DFT results

monoclinic Zr2Nb3C2N3 (space group #8) by DFT (r2SCAN) (remark: doubtful: it includes the strain energy of another functional's geometry) -> ΔHf -1.2 eV/atom
indium(II) telluride-II by r2SCAN+SOC -> ΔHf -0.4 eV/atom; vs observed: InTe (I4/mcm): formation enthalpy -71.2 kJ/mol (298.15 K, direct synthesis in a calorimetric bomb)